Simulation summary

PET-OMat-S (machine-learned potential) gives cubic Ga<sub>12</sub>Mo (Im-3) (remark: without LO-TO splitting) a maximum zone-center phonon frequency (no LO-TO splitting) of 196 cm⁻¹.
SevenNet-0 (machine-learned potential) gives NbWMo (C2/m) (at 4 GPa) an atomic volume of 16.5 Å³/atom.
GGA-PBEsol gives monoclinic Ga<sub>2</sub>Si<sub>2</sub>O<sub>7</sub> (C2/m) (uniaxial strain ε = -3.6% along [001]) a hole eff. mass (directional harmonic avg.) of 1.478 m_0, an elastic strain energy of 10.63 meV/atom and a stress along the uniaxial loading direction (positive for tension) of -8.540 GPa.
HSE06+D3(BJ) predicts that rhombohedral P (R-3m) has a density of electronic states g(E) within roughly 0.2 eV on either side of the Fermi level of 0.083 states/eV per atom.
GGA-PBEsol gives trigonal Zn<sub>7</sub>CdO<sub>8</sub> (P3m1) an effective mass of electrons of 0.10 m_0.
PBEsol+DMFT predicts that BaLaFeTaO6 (I-4) (-0.8% uniaxial strain along [100]) has a maximum long-time d-shell magnetic moment in the paramagnetic phase of 3.810 μB and a largest instantaneous d-shell magnetic moment of 3.840 μB.
As measured, Ag2BaAs2 (I4/mmm) has a volume of 23.02 Å³/atom (295 K, diffraction). r²SCAN predicts that tetragonal Ag<sub>2</sub>BaAs<sub>2</sub> (I4/mmm) has an atomic volume of 23.5 Å³/atom.
PET-OMat-S (machine-learned potential) predicts that tetragonal AlFe<sub>2</sub>Ti (P4/mmm) (-0.75% (100) biaxial strain) has a minimum optical phonon frequency ω<sub>min</sub> at the Γ point (imaginary modes negative) of 195.4 cm⁻¹.